DFT results

Compound & Symmetry & System & experiment & Functional & Remark & Result \\
\hline
wurtzite ZnO & P6$_{3}$mc, no. 186 & - & electronic permittivity = 3.75 (wurtzite), refractive index = 2.013 (zincite, at 589 nm) & PBE & doubtful & average high-frequency dielectric constant 5.494; static refractive index n(0) averaged over directions 2.344 \\
Cu$_{2}$SSe & P3m1, no. 156 & +1.5% (0001) biaxial strain & - & PET-OMat-S (machine-learned potential) & - & energy relative to the unstrained structure 4.593 meV per atom; average in-plane stress (σ$_{xx}$ + σ$_{yy}$)/2 (tensile > 0) 2.579 GPa \\
ZnIn2O4 & Pnma & - & - & PBEsol & - & cell volume per atom 12.9 Å3/atom \\
Ta$_{2}$LiNaO$_{4}$ & P$\bar{3}$m1, no. 164 & biaxially strained by +1.6% in the (0001) plane, cell otherwise fixed & - & HSE06@PBE & - & calculated minimum direct band gap 2.033 eV \\
C14 Mn$_{2}$Ti & - & - & volume = 13.27 Å³/atom (diffraction) & LDA & - & cell volume per atom 11.8 Å3/atom \\
Sn$_{3}$Ge$_{3}$N$_{8}$ & R3, no. 146 & - & - & HSE06@PBE & - & calculated E$_{g}$ 1.82 eV \\
Tl$_{2}$IBr & P4/mmm, no. 123 & - & - & SevenNet-0 (machine-learned potential) & without LO-TO splitting & ω$_{max}$(Γ) 48 cm^-1 \\
W$_{3}$NbS$_{7}$Se & P3m1, no. 156 & - & - & GFN1-xTB (tight binding) & - & cell volume per atom 17.1 Å3/atom \\
Hf$_{6}$C$_{5}$N & C2/m, no. 12 & - & - & LDA & - & density 13.39 g/cm3; avg. NN distance r$_{NN}$ 2.277 Å; unit cell dimension a 5.583 Å; b-axis lattice constant 9.668 Å; cell parameter along the c axis 5.582 Å; cell angle beta (conventional cell) 109.5 degrees \\
tetragonal PbTiO3 & P4mm & +2% biaxial strain in the (110) plane, other dimensions held & - & PBE & - & energy relative to the unstrained structure 5.404 meV per atom; average in-plane stress (σ$_{xx}$ + σ$_{yy}$)/2 (tensile > 0) 3.141 GPa \\
IrCS$_{4}$ & P2$_{1}$/c, no. 14 & uniaxial strain ε = -0.75% along [100] & - & PET-MAD-S 1.6 (machine-learned potential) & - & cell volume per atom 18.0 Å3/atom \\
VTi$_{4}$C$_{5}$ & R$\bar{3}$m, no. 166 & - & - & optB88-vdW & - & calculated E$_{g}$ 0.00 eV \\
Pb$_{2}$Cd$_{4}$S$_{3}$Se$_{3}$ & P3m1, no. 156 & - & - & PET-OMat-S (machine-learned potential) & without LO-TO splitting & ω$_{max}$(Γ) 264 cm^-1 \\
Ta$_{2}$LiRbO$_{6}$ & R32, no. 155 & - & - & MACE-MPA-0 (machine-learned potential) & - & lowest optical-branch frequency at the BZ center (negative for an imaginary mode) -202.7 cm^-1 \\
TiHfSe$_{2}$Te$_{2}$ & - & isolated sheet & - & HSE03 & doubtful: this k-mesh is coarse for a metal & work function 4.86 eV \\
Mg3SeTe2 & P3m1 & - & - & PBE & - & elastic Debye temperature θ$_{D}$ 205.9 K \\
Sc3Ga2N5 & I4/mmm & - & - & PBEsol & - & density 5.432 g/cm3; avg. NN distance r$_{NN}$ 2.091 Å; unit cell dimension a 3.132 Å; cell parameter along the c axis 21.46 Å; average nearest-neighbor distance at the 6-coordinate Ga site 2.161 Å \\
Al$_{3}$As$_{2}$Sb & I$\bar{4}$m2, no. 119 & ε = +1.5% along [001], all other strain components zero & - & PBE+D3(BJ) & - & hole effective mass (harmonic mean over directions) 0.205 m0 \\
Ga$_{4}$P$_{2}$AsSb & R3m, no. 160 & - & - & MACE-MPA-0 (machine-learned potential) & - & lowest optical-branch frequency at the BZ center (negative for an imaginary mode) 43.84 cm^-1 \\
NiCo$_{4}$Si$_{10}$ & I4/m, no. 87 & -1.5% (001) biaxial strain & - & PBEsol & - & N(E) within ~0.4 eV of E$_{F}$ 0.276 states/eV per atom; energy relative to the unstrained structure 3.856 meV per atom; average in-plane stress (σ$_{xx}$ + σ$_{yy}$)/2 (tensile > 0) -3.384 GPa \\
TaLuO$_{4}$ & P$\bar{4}$m2, no. 115 & external pressure of 6 GPa & - & PBE & - & relative change in volume ΔV/V$_{0}$ -3.160 % \\
Sn$_{2}$Mg$_{3}$Pt$_{3}$ & Pmm2, no. 25 & - & - & PBE & - & density 10.22 g/cm3; avg. NN distance r$_{NN}$ 2.800 Å; unit cell dimension a 3.425 Å; b-axis lattice constant 9.166 Å; cell parameter along the c axis 4.635 Å; Mg-site bond distance averaged over the first neighbor shell 2.838 Å \\
Pb$_{2}$SbNbO$_{6}$ & Pmm2, no. 25 & - & - & HSE06@PBE & - & calculated E$_{g}$ 1.31 eV \\
Ag$_{2}$MgSiSe$_{4}$ & I$\bar{4}$, no. 82 & - & - & MS2 & doubtful & hole effective mass (harmonic mean over directions) 1.084 m0 \\